First-principles data

## NbSeTe, sheet, two layers, turned 180°, Se over a hollow
SCAN results
electronic density of states near the Fermi level (within about 0.2 eV): 0.914 states/eV per atom

## MoWS2Se2 (P3m1, no. 156), 2/2 superlattice
vdW-DF-cx results
computed E_gap: 0.60 eV
expt.: MoWS2Se2 (alloy, P63/mmc): optical gap 1.74 eV (nanostructure, UV-Vis absorbance)

## ZrTiCl8 (P2, no. 3), 1/1 superlattice
hybrid DFT (HSE06) results
computed E_gap: 3.70 eV

## bismuth antimonide (BiSb) (P2/m, no. 10), 1/1 superlattice
DFT (PBE) results
V/N: 34.6 Å3/atom

## CuPt-ordered GaAlAs2 (R3m, no. 160)
hybrid DFT (HSE06) results
computed E_gap: 1.49 eV

## ZrGeSi (Fdd2, no. 43)
DFT (PBE) results
electronic density of states near the Fermi level (within about 0.4 eV): 0.344 states/eV per atom

## Cd3ZnS2Te2 (Pm, no. 6)
PET-MAD-S 1.6 (machine-learned potential) results
V/N: 28.4 Å3/atom

## D022 TaGa3
DFT (r2SCAN) results
electronic density of states near the Fermi level (within about 0.4 eV): 0.203 states/eV per atom

## SiGeN2O (Cm), 1 + 1 superlattice
PBE0@PBE results
computed E_gap: 5.98 eV

## Mg2Pt2TlHgSi2 (P3m1, no. 156), 1/1 superlattice
WC results
electronic density of states near the Fermi level (within about 0.4 eV): 0.331 states/eV per atom

## Sn2Si3Ge3 (Pm), 1 + 1 superlattice
DFT (PBE) results
crystal density: 4.447 g/cc
mean nearest-neighbour (NN) spacing: 2.466 angstrom
a-axis length: 6.822 angstrom
lattice parameter b: 4.124 angstrom
lattice constant c: 7.163 angstrom
interaxial angle β in the conventional cell: 90.10 °

## LaLu2AlO6 (R3, no. 146)
DFT (r2SCAN) results
effective mass of electrons: 0.57 m₀

## InGaSeTe, two-dimensional (2D) nanosheet
PBE+D3(BJ) results
a-axis length: 4.038 angstrom
mean nearest-neighbour (NN) spacing: 2.639 angstrom
thickness between the outermost atoms: 5.248 angstrom

## Bi2Te3, sheet, two layers, parallel, Te over a deeper Te
RPBE+D3 results
electron affinity χ: 4.38 eV

## CsKAl2F8 (P-4m2, no. 115), 1/1 superlattice
AM05 results
computed E_gap: 6.78 eV

## ScSbTe3, two-dimensional (2D) nanosheet, bilayer, 180° twist, Te on top of Sb
PBE+D3(BJ) results
adhesion energy between the two layers: 0.409 J/m2

## Mg4SiGe (P4/nmm, no. 129), 2/2 superlattice
DFT (PBEsol) results
G_H: 43.32 GPa
isotropic Young's modulus in the Voigt–Reuss–Hill (VRH) scheme: 102.8 GPa
Poisson's ratio ν_H in the Hill approximation: 0.187
polycrystalline longitudinal sound velocity: 6.613 km s⁻¹
isotropic aggregate V_S: 4.103 km s⁻¹
θ_D from the mean sound velocity: 485.9 K

## WS2, sheet, two layers, turned 180°, S over W
DFT (LDA) results
adhesion energy between the two layers: 0.204 J/m2

## Cr2S2Se, two-dimensional (2D) nanosheet
DFT (LDA) results
remark: doubtful: the cells may be in different spin or electronic states, so their differences needn't come from the stated change
magnetic moment: 0.95 μB/atom

## zirconium disulfide (ZrS2), two-dimensional (2D) nanosheet, bilayer, 180° twist, S on top of Zr
rSCAN results
ionisation energy: 6.76 eV

## niobium disulfide (NbS2), two-dimensional (2D) nanosheet, 2L, θ = 0°, S-over-hollow registry
DFT (LDA) results
WF: 6.37 eV

## MnSb (P63/mmc)
DFT (r2SCAN) results
electronic density of states near the Fermi level (within about 0.4 eV): 0.426 states/eV per atom
spin polarisation in the vicinity of the Fermi level: 4.66 %
maximum site-projected spin moment: 3.367 Bohr magnetons
expt.: ordered moment 3.3 μB (NiAs type, powder, for Mn, 293 K, magnetic form factor extrapolated to zero scattering vector, neutron diffraction)

## Ti2HfSiS8 (Pmmm), 1 + 1 superlattice
PET-OMAD-S (machine-learned potential) results
formation energy: -1.07 eV/atom

## Nb2TiMoN4 (P-3m1, no. 164), 1/1 superlattice
MACE-MPA-0 (machine-learned potential) results
B_0: 355 GPa

## tin dioxide (SnO2), two-dimensional (2D) nanosheet, parallel-stacked bilayer with O directly above non-interfacial O
HSEsol results
ionisation energy: 9.64 eV

## HfTiV2C2N2 (P4/mmm, no. 123), 1/1 superlattice
PET-OMat-S (machine-learned potential) results
C44: 167.4 GPa
Poisson's ratio ν_H in the Hill approximation: 0.226
polycrystalline longitudinal sound velocity: 8.042 km s⁻¹
isotropic aggregate V_S: 4.787 km s⁻¹
θ_D from the mean sound velocity: 728.6 K

## CdMgZn2S4 (P3m1, no. 156)
revPBE results
computed E_gap: 1.78 eV

## Cu2AlInO4 (P3m1), 1 + 1 superlattice
DFT (PBE) results
crystal density: 5.706 g/cc
mean nearest-neighbour (NN) spacing: 1.971 angstrom
a-axis length: 3.314 angstrom
lattice constant c: 10.19 angstrom
average distance from In to its 4 nearest neighbors: 2.370 angstrom
average distance from Al to its 4 nearest neighbors: 1.899 angstrom

## InSc2AlO6 (R3, no. 146)
MACE-MPA-0 (machine-learned potential) results
C44: 80.45 GPa
ω_max(Γ) of the simulation cell: 634.0 1/cm
Poisson's ratio ν_H in the Hill approximation: 0.296
polycrystalline longitudinal sound velocity: 7.713 km s⁻¹
isotropic aggregate V_S: 4.153 km s⁻¹
θ_D from the mean sound velocity: 613.5 K

## La3Lu (Imm2, no. 44)
MACE-MPA-0 (machine-learned potential) results
formation energy: 0.03 eV/atom

## InSbSeTe2, two-dimensional (2D) nanosheet, bilayer, 180° twist, Te on top of Se
PBE+D3(BJ) results
remark: doubtful
electron affinity χ: 5.17 eV

## Ag2GaAlS4 (I-4, no. 82)
PET-OMAD-S (machine-learned potential) results
formation energy: -0.64 eV/atom